Computed values

PBE predicts that the (001) surface of NbW2Si6 (C2/m) (9.0 Å film) has a work function of 4.23 eV.
Measurements on NaNO2 (Imm2) find a volume of 13.83 Å³/atom (diffraction). r2SCAN predicts that NaNO2 (Imm2) has a volume of 12.8 Å³/atom.
LDA predicts that an ultrathin sheet of trigonal SnTaVS₆ (No. 149) (layer count 1) has a density of states within about 0.2 eV of the Fermi level of 0.566 states/eV per atom, a spin polarisation near the Fermi level of 64.92 % and a largest spin moment on one atom of 0.983 μB.
PBE+D3(BJ) gives a sheet of Sb2SSeTe (R3m) (1 layer) a formation energy of -0.13 eV/atom.
LDA gives orthorhombic CoNi₂Si₆ (No. 71) a lattice constant a of 3.760 Å, a lattice constant b of 5.322 Å, a lattice constant c of 11.26 Å, a density of 5.084 g/cm³, a mean distance to the nearest neighbour of 2.290 Å and a shortest distance between two atoms of 2.283 Å.
PBEsol predicts that a (110) thin film of KHg₂ (~11 Å thick, outermost Hg replaced by Zn) has a work function of 2.83 eV.
PBEsol gives orthorhombic Cd₂STe (No. 31) a shear modulus (Hill average) of 15.60 GPa, a Young's modulus (Hill average) of 42.35 GPa, a Poisson's ratio (Hill average) of 0.358, a longitudinal speed of sound in a polycrystal of 3.583 km/s, a transverse speed of sound in a polycrystal of 1.687 km/s and an elastic Debye temperature of 183.7 K.
PBE predicts that an ultrathin sheet of monoclinic MoReS₃Se (No. 6) (layer count 1) has a density of states within about 0.2 eV of the Fermi level of 0.488 states/eV per atom.
PBE gives rhombohedral InGa₄P₃As₂ (No. 160) a volume of 23.1 Å³/atom.
PBEsol predicts that cubic Pb₂AlTaO₆ (No. 225) has a formation energy of -2.32 eV/atom.
PBEsol predicts that a neutral Ti vacancy in tetragonal SrTiO3 (I4/mcm) (40-atom cell, from the pure elements) has a formation energy of 15.27 eV.
SevenNet-0 (machine-learned potential) gives neutral In(Al) in hexagonal In₂ScAlO₆ (No. 187) (40-atom cell, μi = μi(pure element)) a formation energy of 3.64 eV.
PET-OMAD-S (machine-learned potential) predicts that monoclinic Ru₂GeSi (No. 4) has a formation energy of -0.51 eV/atom.
HSE06@PBE gives the alpha-lithium oxide(111) surface (13.4 Å thick film) a calculated smallest direct gap of 4.322 eV.
PBEsol predicts that trigonal ScIn₂GaN₄ (No. 156) has a lattice constant a of 3.445 Å and a lattice constant c of 11.01 Å.
rev-vdW-DF2 gives an ultrathin sheet of rhombohedral PbGeCTe (No. 160) (2 ML) a calculated band gap of 0.00 eV.